{"compound": "Cu2GaAsSe4", "space_group": "I-42m", "system": "(100) surface, 5.7 Å film", "method": "N12-SX", "ionization potential [eV]": 6.2}
{"compound": "SrHSBr(11-20)", "space_group": "#186", "system": "film thickness 9.3 Å", "method": "DFT-r2SCAN", "electron affinity (EA) [eV]": 2.0}
{"compound": "Sr2Co2O5", "space_group": "#8", "method": "DFT-PBEsol", "average DOS within approximately ±0.4 eV of the Fermi level [states/eV per atom]": 0.606, "spin polarisation of the electronic states near the Fermi level [%]": -50.62, "maximum atom-resolved spin moment [μB]": 1.946, "observed": "SrCoO2.5 (Ima2): ordered moment 3.12 μB (for Co, give or take 0.13, the larger of two, on the octahedral site, at 10 K, by neutron diffraction, on a powder)"}
{"compound": "IrRh3Cu3", "space_group": "P63/m", "system": "(0001) surface, 4.3 Å film", "method": "optB88-vdW", "E_vac − E_F [eV]": 5.3}
{"compound": "BaMgAu2Ga", "space_group": "#119", "system": "cadmium substituting for gold, site fraction 1/10", "method": "DFT-PBEsol", "energy of substitution [eV]": 0.9}
{"compound": "Ti2NbB4(010)", "space_group": "#71", "system": "film thickness 8.1 Å", "method": "DFT (LDA)", "E_vac − E_F [eV]": 4.3}
{"compound": "Bi3InO6", "space_group": "#148", "method": "DFT-r2SCAN", "cell length a [angstrom]": 10.33, "unit-cell edge length c [angstrom]": 10.75}
{"compound": "In2Ga3P3Sb2", "space_group": "#8", "system": "neutral phosphorus vacancy (next to 4 Ga), 30-atom supercell, elemental reference states", "method": "MACE-MPA-0 (machine-learned potential)", "formation energy E_f [eV]": 1.6}
{"compound": "NaSe(11-20)", "space_group": "#194", "system": "film thickness 4.7 Å", "method": "DFT-HSE06", "ionization potential [eV]": 4.6}
{"compound": "Sc4CoSb", "space_group": "#15", "method": "DFT (LDA)", "calculated gap between the highest occupied and lowest unoccupied levels [eV]": 0.000}
{"compound": "Cd5Hg3Se6Te2", "space_group": "#1", "system": "neutral selenium vacancy (site 1 of 6), 32-atom supercell, elemental reference states", "method": "AM05", "remark": "doubtful: it includes the strain energy of another functional's geometry", "formation energy E_f [eV]": 1.8}
{"compound": "Cu4In5Sn3", "space_group": "#121", "method": "DFT-HSE06", "cell volume per atom [Å^3/atom]": 22}
{"compound": "Hf2ZrS2Se4", "space_group": "#12", "system": "two-dimensional (2D) nanosheet, 1-layer slab", "method": "vdW-DF-C09", "hole effective mass (harmonic mean over directions) [m0]": 0.188}
{"compound": "Ru3CuAl8", "space_group": "Immm", "system": "(010) surface, 4.2 Å film", "method": "DFT-PBEsol", "E_vac − E_F [eV]": 3.8}
{"compound": "GeO2", "system": "(001) film, about 10 Å thick, with Se for the outermost O", "method": "DFT-PBEsol", "mean nearest-neighbour (NN) spacing [angstrom]": 1.953, "height difference Δz between the highest and lowest atoms [angstrom]": 12.67, "nearest-neighbour separation between a substitutional atom and the host film [angstrom]": 2.506}
{"compound": "Ca2Cu4AlGe3", "space_group": "C222", "system": "Fe substituting for Cu (site 2 of 3), 1 in 12", "method": "HSE12s", "remark": "doubtful", "total spin magnetic moment of the cell [μB]": 3.551}